Simulation summary

In experiments on Ag (P63/mmc), the volume is 18.04 Å³/atom (diffraction). We ran r2SCAN+D3(BJ) on 4H-Ag (space group P63/mmc) and found that its volume is 16.9 Å³ per atom.
When Cl2 Hf1 S2 (space group C2/m) is calculated with HSE06+D3, the volume is 23.6 Å³ per atom.
When Al2 N1 P1 (space group Pmc2₁) is calculated with r²SCAN, the volume is 14.7 Å³ per atom.
We ran PBEsol on MgIn2Y3Zn3 (space group Amm2) and found that its volume is 21.5 Å³ per atom.
When Mo1 Ta5 (space group Cmmm) is calculated with r²SCAN, the volume is 17.6 Å³ per atom.
When Co1 Ir3 Ru3 (space group R3m) is calculated with PET-OMat-S (machine-learned potential), the volume is 13.8 Å³ per atom.
When Hf2 La2 O5 Se2 (space group I4/mmm) is calculated with MACE-MPA-0 (machine-learned potential), the volume is 18.9 Å³ per atom.
When Mo4 V1 (space group C2/m) is calculated with PET-MAD-S 1.6 (machine-learned potential), the volume is 15.2 Å³ per atom.
We ran r²SCAN on Cr2Al3 (space group P4132) and found that its volume is 13.5 Å³ per atom.
We ran B1WC on Cs2 Mg1 Si1 (space group Cmcm) and found that its volume is 40.3 Å³ per atom.
Measurements on Mn1 Se1 (P63mc) find a volume of 24.70 Å³/atom (diffraction). We ran PBEsol on Mn1 Se1 (space group P6₃/mmc) (remark: not the ground state) and found that its volume is 17.3 Å³ per atom.
When ordered InTe₀.₂₅Se₀.₃₇₅S₀.₃₇₅ (space group Cm) is calculated with SevenNet-l3i5+D3(BJ) (machine-learned potential), the volume is 30.2 Å³ per atom.